Calculated properties

hexagonal Cr2GaC(10-10) surface (P63/mmc)
functional: RPBE
RPBE adsorption energy of N: -0.22 eV

B2 TiRe(110) surface
functional: DFT-r2SCAN
workfunction: 4.73 eV

hematite (Fe2O3)
functional: DFT-r2SCAN
average volume per atom: 10.0 Å^3/atom
experimental value: volume 10.09 Å³/atom (diffraction)

tetragonal Ga4Sb3As (I-42m)
functional: r2SCAN with spin-orbit coupling
spin-orbit split-off energy Δ_SO (r2SCAN): 0.613 eV
r2SCAN spin splitting at the valence band maximum: 0.000 meV
linear spin-splitting coefficient at the valence band maximum (r2SCAN): 0.01 eV Å
r2SCAN Rashba fraction of the VBM spin texture: 0.00 %
CBM spin splitting (r2SCAN): 0.000 meV

gamma-brass (Cu5Zn8)
functional: r2SCAN+rVV10
net spin moment: 0.00 μ_B/atom

orthorhombic Ho3GaTe2 (Immm)
functional: r2SCAN+rVV10
shear elastic modulus: 38 GPa
E: 96 GPa

zinc-blende CdTe (F-43m)
functional: an optimally tuned hybrid (PBE-based)
tuned amount of Fock exchange in the short range: 32.0 %
spread Ω of the Wannier function used in the optimal tuning: 3.55 Å²

rock-salt TiC
functional: DFT-r2SCAN
theoretical density: 4.91 g cm⁻³
crystal binding energy relative to isolated atoms: 7.12 eV/atom
density of states at the Fermi level: 0.123 per eV per atom
experimental value: density 4.9 g/cm³ (cubic), cohesive energy 7.3 eV per atom (rock salt)

Ag2Bi4Te7 (R-3m)
functional: DFT-HSE06
computed smallest direct gap: 0.24 eV
computed electronic band gap E_g with SOC included: 0.00 eV

orthorhombic Zr3CTe (Cmcm)
functional: DFT-r2SCAN
E_form: -0.90 eV/atom

rhombohedral La6SbBr8 (R-3)
functional: r2SCAN+rVV10
average volume per atom: 32.6 Å^3/atom

Ag2GeTeO6 (R3)
functional: the study of doping limits (r2SCAN, against HSE06's band edges)
depth of the n-type pinning level below the bottom of the conduction band: -0.09 eV
Fermi-level limit for hole doping, measured upward from the top of the valence band: 0.89 eV